First-principles data

FeNiB2 (Pmn21), (100) surface, 4.6 Å film by DFT-PBE (remark: doubtful) → specific surface energy 2.95 J/m^2
ordered K4Sb0.5P2.5 (Amm2) by r2SCAN+D3(BJ) (remark: doubtful: it includes the strain energy of another functional's geometry) → mixing enthalpy with respect to Cmcm K4Sb3 and Cmcm K4P3 24.48 meV per atom
ScAlO3 (R3c) by DFT (LDA) → K0 201 GPa; vs observed: ScAlO3 (Pnma): bulk modulus 218 GPa (isothermal equation of state from diffraction to 5.2 GPa)
CuS (Cmcm), (001) surface, 13.2 Å film by DFT (LDA) → average nearest-neighbor distance ⟨dNN⟩ 2.167 angstrom, film thickness (nucleus to nucleus) 10.55 angstrom, minimum nearest-neighbour distance 2.127 angstrom
YInScAlO6 (R3) by DFT-PBE (remark: doubtful: it includes the strain energy of another functional's geometry) → mixing enthalpy with respect to R3 Y2ScAlO6 and R3 In2ScAlO6 8.071 meV per atom
ordered InP0.5As0.5 (I-42d) by DFT-r2SCAN → V/N 27.1 A^3/atom
CrBr2Cl, 2D form by DFT-HSE06 → ionisation energy 7.62 eV
W4Ag (Fmmm), (010) surface, 8.9 Å film by DFT-PBE → specific surface energy 2.52 J/m^2
Bi2Sb2SeSTe4 (Cm), 2D form, 2 layers by MACE-MPA-0+D3(BJ) (machine-learned potential) → cleavage energy 0.44 J/m^2
ordered CdSe0.5Te0.5 (P3m1), neutral vacant tellurium site, 36-atom cell, from the pure elements by PBE+D4 (remark: doubtful: it includes the strain energy of another functional's geometry) → formation enthalpy 2.36 eV
Cd2HgS2Te (P3m1), phosphorus atom occupying a sulfur lattice site (next to 3 Cd and 1 Hg), 1 in 8 by DFT-r2SCAN → unit-cell edge length a 4.280 angstrom, unit-cell parameter c 10.76 angstrom, ⟨d⟩ from the doped site to its 4 NNs 2.479 angstrom, lattice volume change on a per-atom basis -0.737 %
Pd2Ga (Pnma) by DFT-PBEsol → formation energy -0.67 eV atom⁻¹; vs observed: formation enthalpy -193 kJ/mol (give or take 0.021, by high-temperature direct synthesis calorimetry)
Ga2CS (R3m), selenium atom occupying a sulfur lattice site, 1 in 7 by PBE+D3(BJ) → unit-cell edge length a 3.523 angstrom, unit-cell parameter c 18.51 angstrom, ⟨d⟩ from the doped site to its 4 NNs 2.492 angstrom, lattice volume change on a per-atom basis 1.094 %
Al5PAs3Sb (Imm2), (010) surface, 8.2 Å film by DFT-PBE → specific surface energy 0.66 J/m^2
Tl3AsSe2S (Cm) by GW (G0W0 from PBE) → calculated band-gap energy 1.23 eV
Ge2Si5 (Cm), arsenic atom occupying a germanium lattice site (site 3 of 4), 12.5% As by GFN1-xTB (tight binding) → calculated largest eigenvalue gap in the neighborhood of the Fermi level 0.362 eV, calculated E_gap (HOMO-LUMO) 0.000 eV
MnP-type PtSi, (100) surface, 8.4 Å film by DFT-PBE → WF 5.01 eV; vs observed: PtSi (Pnma): work function 5.4 eV (300 K)
Ga4Al2As3NP2 (C2) by DFT-PBE → mixing enthalpy with respect to I-4m2 Ga2AlAs2P and I-4m2 Ga2AlN2P 53.81 meV per atom
NiO (R-3m), fluorine atom occupying an oxygen lattice site, 1 in 14 by DFT-PBEsol → calculated largest eigenvalue gap in the neighborhood of the Fermi level 0.616 eV, calculated E_gap (HOMO-LUMO) 0.000 eV; vs observed: undoped NiO (R-3m): band gap 3.5 eV (4 K, optical reflectivity)
CuPt-ordered Ga0.5Al0.5As, (11-20) surface, 6.1 Å film by PBE+D3(BJ) → ionisation energy 5.11 eV
SbAs (R3m), neutral vacant antimony site, 32-atom cell, As-rich by LAK (remark: doubtful: it includes the strain energy of another functional's geometry) → formation enthalpy 1.14 eV
InGa2PAs2 (P3m1), (11-20) surface, 8.1 Å film by PET-OMAD-S+D3(BJ) (machine-learned potential) → specific surface energy 0.85 J/m^2
ordered Al0.25Ga0.75N (P-43m) by DFT-PBEsol → mixing enthalpy with respect to F-43m GaN and F-43m AlN 1.204 meV per atom
InSbSTe2 (R3m), bromine atom occupying a tellurium lattice site (next to 3 Sb), 1 in 14 by rVV10 → calculated largest eigenvalue gap in the neighborhood of the Fermi level 0.357 eV, calculated E_gap (HOMO-LUMO) 0.000 eV